Formula & Space group & Case & Method & Remark & Bulk modulus [GPa] & measured \\
\hline
MoRu2Al & Fm-3m & - & DFT-PBEsol & - & 266 & - \\
TiMoCr2 & Fm-3m & - & PET-OMat-S (machine-learned potential) & - & 201 & - \\
MgZnHf$_2$O$_6$ & R3, no. 146 & - & DFT (LDA) & - & 179 & - \\
Mn$_2$Co$_2$N & P4/mmm, no. 123 & - & PET-OMat-S (machine-learned potential) & - & 144 & - \\
RuIr$_2$TaO$_8$ & Cmm2, no. 35 & - & PET-OMat-S (machine-learned potential) & - & 243 & - \\
MgGaCH & P4/mmm, no. 123 & - & SevenNet-l3i5 (machine-learned potential) & - & 134 & - \\
Nb3CoNi4Si4 & Pm & - & PET-OMat-S (machine-learned potential) & - & 195 & - \\
WCo3Si8 & Cmmm & - & PET-OMat-S (machine-learned potential) & - & 152 & - \\
InAlN2 & P3m1 & - & DFT-PBE & - & 151 & - \\
Fe$_6$AlBiN$_2$ & Fm$\bar{3}$m, no. 225 & - & PET-OMat-S (machine-learned potential) & - & 89 & - \\
Zn2SSe & R3m & - & DFT-PBE & - & 63 & - \\
HgMnS$_2$ & P3m1, no. 156 & - & DFT (LDA) & not the ground state & 69 & - \\
rock-salt stannous sulfide & - & - & DFT (r2SCAN) & - & 59 & SnS (Pnma): bulk modulus = 36.6 GPa (synchrotron powder XRD under pressure) \\
lead zirconate titanate 50/50 & P4/mmm, no. 123 & - & MACE-MPA-0 (machine-learned potential) & - & 166 & PbZr0.5Ti0.5O3 (alloy): bulk modulus = 76 GPa (ceramic, sample possibly porous) \\
zinc metasilicate & Imm2, no. 44 & Imm2 before geometry optimization & DFT-PBEsol & - & 213 & ZnSiO3 (ilmenite): bulk modulus = 216 GPa (K' assumed 4, static compression XRD) \\
Sn$_2$GeSeTe$_2$ & P3m1, no. 156 & - & DFT-PBEsol & - & 44 & - \\
CdZn$_3$S$_2$Se$_2$ & R3m, no. 160 & - & DFT-PBEsol & - & 66 & - \\
strontium manganese trioxide & Pm$\bar{3}$m, no. 221 & 4.5 GPa & MACE-MPA-0 (machine-learned potential) & - & 146 & SrMnO3 (4-layer polytype, P63/mmc): bulk modulus = 136 GPa (powder, compression in nitrogen medium to 40 GPa) \\
AlGaN$_2$ & P3m1, no. 156 & - & MACE-MPA-0 (machine-learned potential) & - & 169 & - \\
InBPSb & R3m, no. 160 & 3 GPa & DFT (r2SCAN) & - & 90 & - \\
TaVN$_2$ & Cm, no. 8 & - & MACE-MPA-0 (machine-learned potential) & doubtful: it relaxed to a cell whose proportions differ from the given one's by over 8% & 134 & - \\
In$_4$GaP$_4$As & Imm2, no. 44 & - & MACE-MPA-0 (machine-learned potential) & - & 66 & - \\
rock-salt tantalum(IV) carbide & Fm$\bar{3}$m, no. 225 & - & DFT-PBE & - & 328 & bulk modulus = 330 GPa \\
antifluorite dilithium sulfide & Fm$\bar{3}$m, no. 225 & - & PET-OMAD-S+D3(BJ) (machine-learned potential) & - & 45 & bulk modulus = 41 GPa \\
Hf$_6$CN$_5$ & P$\bar{3}$m1, no. 164 & - & PET-MAD-S 1.6 (machine-learned potential) & - & 226 & - \\
MgHgS$_2$ & P$\bar{4}$m2, no. 115 & constrained to the CdHgS$_2$ lattice & PET-OMat-S (machine-learned potential) & - & 39 & - \\
Al4 Fe1 Hg1 S8 & F$\bar{4}$3m & - & MACE-MPA-0 (machine-learned potential) & - & 84 & - \\
antifluorite dimagnesium germanide & Fm$\bar{3}$m, no. 225 & - & DFT-PBEsol & - & 53 & bulk modulus = 54.6 GPa (Voigt average from measured stiffnesses) \\
Mg2HfGeO6 & R3 & - & MACE-MPA-0 (machine-learned potential) & - & 150 & - \\
Al$_3$P$_2$As & I$\bar{4}$m2, no. 119 & - & GFN1-xTB (tight binding) & - & 69 & - \\
CuPt-ordered Ga$_2$PAs & - & - & PET-OMat-S (machine-learned potential) & - & 66 & - \\
Al$_2$SeS & P$\bar{6}$m2, no. 187 & - & SevenNet-0+D3(BJ) (machine-learned potential) & - & 20 & - \\